Computed values

crystal; space group; method; C33 [GPa]; C44 [GPa]; C66 [GPa]; observed
CdSiP2; I-42d; BEEF-vdW; 97.1; 53.4; 48.6; -
AlB2-type CrB2; P6/mmm; DFT-PBEsol; 412; 170; 240; C33 343.3 GPa (single crystal, 300 K, rectangular parallelepiped resonance), C44 143.1 GPa (single crystal, 300 K, rectangular parallelepiped resonance), C66 233.2 GPa (single crystal, 300 K, rectangular parallelepiped resonance)
hcp Tc; -; B3LYP; 585; 84.4; 131; -
pyrite-type RuO2; -; r2SCAN+rVV10; 459; 178; 178; C44 144 GPa (cubic Pa-3, Brillouin scattering)